compound  space group  functional  remark  result  experiment
Na2SrCeBr8  No. 10  HSE06  -  computed minimum direct energy gap 1.71 eV; computed E_g^SOC 1.51 eV; computed minimum direct band gap with spin-orbit coupling 1.51 eV  -
TlNpSbO6  No. 74  r2SCAN+U  -  computed minimum direct energy gap 2.00 eV; computed E_g^SOC 1.80 eV  -
Er2O2Se  P-3m1  r2SCAN  4f levels left out  computed minimum direct energy gap 2.72 eV  -
BaAu2GeSe3S  No. 1  HSE06  -  computed minimum direct energy gap 1.25 eV; computed E_g^SOC 1.22 eV; computed minimum direct band gap with spin-orbit coupling 1.22 eV  -
Rb2UPuO6  No. 225  HSE06  -  computed minimum direct energy gap 3.22 eV  -
RbCdB3O6  No. 15  r2SCAN  -  computed minimum direct energy gap 4.38 eV  -
Rb2Li2PaTe4  No. 12  HSE06  -  computed minimum direct energy gap 2.17 eV  -
Gd4OsCl4  No. 15  r2SCAN+rVV10  -  computed minimum direct energy gap 0.66 eV; computed E_g^SOC 0.57 eV  -
RbSrZnBr5  No. 15  HSE06  -  computed minimum direct energy gap 5.08 eV; computed E_g^SOC 4.95 eV; computed minimum direct band gap with spin-orbit coupling 4.95 eV  -
K5SrNbP4  No. 9  HSE06  -  computed minimum direct energy gap 2.01 eV; computed E_g^SOC 1.96 eV  -
AgVAsO6  No. 15  HSE06  -  computed minimum direct energy gap 1.89 eV  -
Cu2ZnSiTe2S2  No. 5  HSE06  -  computed minimum direct energy gap 1.78 eV; computed E_g^SOC 1.67 eV; computed minimum direct band gap with spin-orbit coupling 1.67 eV  -
SrPaNb2O8  I-4  r2SCAN  -  computed minimum direct energy gap 0.67 eV; computed E_g^SOC 0.45 eV  -
SrLaGaO4  No. 63  HSE06  -  computed minimum direct energy gap 4.87 eV; computed E_g^SOC 4.83 eV  -
Rb3CeAc3O8  R-3m  HSE06  -  computed minimum direct energy gap 4.22 eV; computed E_g^SOC 3.79 eV; computed minimum direct band gap with spin-orbit coupling 3.83 eV  -
TlHgAlF6  No. 74  r2SCAN  -  computed minimum direct energy gap 3.46 eV; computed E_g^SOC 3.32 eV  -
RbUO3Br  No. 11  HSE06  -  computed minimum direct energy gap 3.57 eV; computed E_g^SOC 3.05 eV; computed minimum direct band gap with spin-orbit coupling 3.05 eV  -
SbH3SO4F6  No. 2  HSE06  -  computed minimum direct energy gap 6.82 eV; computed E_g^SOC 6.78 eV; computed minimum direct band gap with spin-orbit coupling 6.82 eV  -
SrMgAsF  No. 129  HSE06  -  computed minimum direct energy gap 2.16 eV; computed E_g^SOC 2.08 eV  -
Cm2SBr4  No. 15  r2SCAN+rVV10  -  computed minimum direct energy gap 2.93 eV  -
Cs2Bi2NpS6  No. 12  HSE06  -  computed minimum direct energy gap 2.34 eV  -
Mg3TcH7  No. 194  HSE06  -  computed minimum direct energy gap 3.83 eV; computed E_g^SOC 3.78 eV  -
Bi12TiO20  No. 197  HSE06  -  computed minimum direct energy gap 3.94 eV; computed E_g^SOC 3.22 eV; computed minimum direct band gap with spin-orbit coupling 3.50 eV  band gap 3.1 eV (optical absorption edge)
NaCeMoO4  No. 74  HSE06  -  computed minimum direct energy gap 1.96 eV  -